{"compound": "cesium cadmium fluoride", "space_group": "R-3m", "system": "Ba dopant on a Cs site (BaCs), ε_biaxial = +3%, strain plane (111) in the ordered-cell basis, doping level 1/8", "method": "revPBE", "remark": "doubtful: it includes the strain energy of another functional's geometry", "ΔE_sub [eV]": -1.38}
{"compound": "Ti2ReRu", "space_group": "Fm-3m", "system": "Cr dopant on a Re site (CrRe), 1 of 8 replaced", "method": "DFT-PBE", "DOS within ~0.4 eV of EF [states/eV per atom]": 0.605, "DOS spin polarization near EF [%]": -6.95, "total spin moment per cell [Bohr magnetons]": 3.122, "maximum local spin moment [Bohr magnetons]": 2.496}
{"compound": "CoPtNi2Si4", "space_group": "P21/m", "method": "WC", "calculated Eg [eV]": 0.00}
{"compound": "NiMn", "space_group": "P4/mmm", "method": "DFT-PBEsol", "a [Å]": 2.478, "c-axis length [Å]": 3.568, "lab value": "a = 2.6, c = 3.55 Å (L1_0, small primitive tetragonal cell)"}
{"compound": "diamond cubic silicon", "system": "substitutional Al impurity (AlSi), 6.25% Al doping", "method": "DFT-r2SCAN", "a [Å]": 5.471, "mean dopant-site bond length (CN = 4) [Å]": 2.413, "ΔV/V (per-atom volumes) [%]": 1.722}
{"compound": "β-indium monoselenide", "system": "2D sheet, 1-layer-thick film", "method": "PBE+D3(BJ)", "cleavage energy [J m-2]": 0.30}
{"compound": "In5AlP4As2", "space_group": "P3m1", "system": "Sn dopant on an As site (SnAs) (next to 4 In), 1 of 8 replaced", "method": "HSE06+D3(BJ)", "calculated largest Eg near the Fermi energy [eV]": 0.246, "calculated gap between the highest occupied and lowest unoccupied levels [eV]": 0.000}
{"compound": "4H-silicon carbide", "system": "(10-10) face, 5.4-Å-thick slab passivated with hydrogen", "method": "PW91", "conduction band minimum below the vacuum level [eV]": 1.97}
{"compound": "nickel", "space_group": "Fm-3m", "system": "(001) face, 5.3 Å slab", "method": "WC", "remark": "doubtful: it includes the strain energy of another functional's geometry", "surface energy γ [J m-2]": 2.60, "lab value": "Ni (Fm-3m): mean surface energy = 1.82 J/m²"}
{"compound": "NiCu2Al4", "space_group": "R3m", "system": "neutral Ni-on-Al antisite (NiAl) (site 2 of 4), 28-atom supercell", "method": "DFT-PBE", "remark": "doubtful: the cell, or its vacuum, may be too small for this result", "mean radial shift ⟨Δr⟩ of the defect's first neighbours (negative if inward) [Å]": -0.046}
{"compound": "W4S7Te", "space_group": "P3m1", "system": "Cl substituting for S (site 2 of 7), 1 in 21", "method": "DFT-PBE", "remark": "doubtful: it includes the strain energy of another functional's geometry", "ΔE_sub [eV]": 1.72}
{"compound": "corundum-type lutetium(III) sulfide", "system": "(0001) face, 6.0 Å slab", "method": "DFT-r2SCAN", "surface energy γ [J m-2]": 1.03}
{"compound": "6H-zinc(II) sulfide", "system": "(10-10) face, 11.1 Å slab", "method": "CHGNet 0.3.0 (machine-learned potential)", "surface energy γ [J m-2]": 0.65}
{"compound": "Cr3Si-type Mo3Pt", "method": "DFT-PBEsol", "DOS within ~0.4 eV of EF [states/eV per atom]": 0.926, "G_Hill [GPa]": 96.11, "isotropic Young's modulus in the Voigt–Reuss–Hill (VRH) scheme [GPa]": 259.8, "elastic tensor component C11 [GPa]": 533.7, "elastic tensor component C12 [GPa]": 171.4, "elastic tensor component C44 [GPa]": 61.08}
{"compound": "AuPdSn2", "system": "(11-20) thin film, thickness ~8 Å, Ag replacing the outermost Sn atoms", "method": "DFT-PBEsol", "E_vac − EF [eV]": 4.87}
{"compound": "RuCoNi2Si8", "space_group": "P4/mmm", "system": "neutral Ni vacancy defect (VNi), 24-atom supercell", "method": "DFT-PBE", "mean radial shift ⟨Δr⟩ of the defect's first neighbours (negative if inward) [Å]": -0.023, "largest displacement of a host atom [Å]": 0.276}
{"compound": "phenacite-type germanium(IV) nitride", "system": "(0001) face, 4.7 Å slab", "method": "HSE06@PBE", "conduction band minimum below the vacuum level [eV]": 5.59}
{"compound": "LiC", "space_group": "Immm", "method": "DFT-r2SCAN", "calculated largest Eg near the Fermi energy [eV]": 3.760, "calculated gap between the highest occupied and lowest unoccupied levels [eV]": 3.760}
{"compound": "B2 AuZn", "space_group": "Pm-3m", "system": "(110) face, 6.7 Å slab", "method": "DFT-PBE", "nearest-neighbor distance averaged over all atoms [Å]": 2.754, "geometric slab thickness excluding atomic radii [Å]": 4.674, "separation of the closest pair of atoms [Å]": 2.747}
{"compound": "zinc blende gallium(III) arsenide", "space_group": "F-43m", "system": "neutral Ga vacancy defect (VGa), 32-atom cell, As-rich growth conditions", "method": "SevenNet-l3i5 (machine-learned potential)", "formation enthalpy [eV]": 1.42}
{"compound": "MgCdZnO3", "space_group": "P3m1", "system": "(11-20) surface, 5.0 Å film", "method": "vdW-DF-C09", "E_vac − E_VBM [eV]": 5.34}
{"compound": "LiSbSeS", "space_group": "Pm", "method": "PET-OMat-S (machine-learned potential)", "formation energy from the elements [eV/atom]": -0.63}
{"compound": "hafnium diselenide", "space_group": "P63/mmc", "system": "2D sheet, 2 layers thick", "method": "DFT (LDA)", "conduction band minimum below the vacuum level [eV]": 5.81}
{"compound": "KNaSe", "space_group": "F-43m", "method": "DFT (LDA)", "volume [A^3/atom]": 30.1, "lab value": "KNaSe (Pnma): volume = 28.00 Å³/atom (diffraction)"}